hexagonal Na3Sb [P63/mmc] / r2SCAN / V/N: 29 Å³/atom; vs lab value: volume = 29.48 Å³/atom (diffraction)
wurtzite GaAs [P63mc] / PW91 / V/N: 24 Å³/atom; vs lab value: GaAs (F-43m): volume = 22.59 Å³/atom (diffraction)
SnSiGe2 [P3m1] / PBE / V/N: 26 Å³/atom
TiO2-II [Pbcn, No. 60] / PBEsol / V/N: 10 Å³/atom; vs lab value: TiO2 (P42/mnm): volume = 10.40 Å³/atom (diffraction)